{"formula": "CsCuF4", "sg": "I4/mcm, no. 140", "case": "without spin polarization", "xc": "r²SCAN", "computed direct gap Eg^dir [eV]": 2.09}
{"formula": "Fe3Li3O12Te2", "sg": "P1, no. 1", "xc": "r²SCAN", "energy gain of noncollinear order over the lowest collinear state [meV per magnetic atom]": 0.0, "energy gain of noncollinear order at fixed geometry [meV per magnetic atom]": 0.0, "noncoplanar energy gain ΔE vs. the lowest collinear or coplanar spin arrangement [meV per magnetic atom]": 0.0, "E(trial's own order) − E(lowest order found, collinear or not) [meV per magnetic atom]": 0.0, "net magnetic moment per magnetic atom with unconstrained spin directions [μ_B]": 1.67, "net magnetization μ₀M with unconstrained spin directions [T]": 0.28}
{"formula": "BCo", "sg": "Cmcm, no. 63", "xc": "PBE", "volume per atom [Å^3/atom]": 7.8, "observed": "BCo (Pnma): volume = 7.86 Å³/atom (diffraction)"}
{"formula": "As3IrRh2Ti3", "sg": "P3m1, no. 156", "xc": "HSE06", "computed direct gap Eg^dir [eV]": 2.03}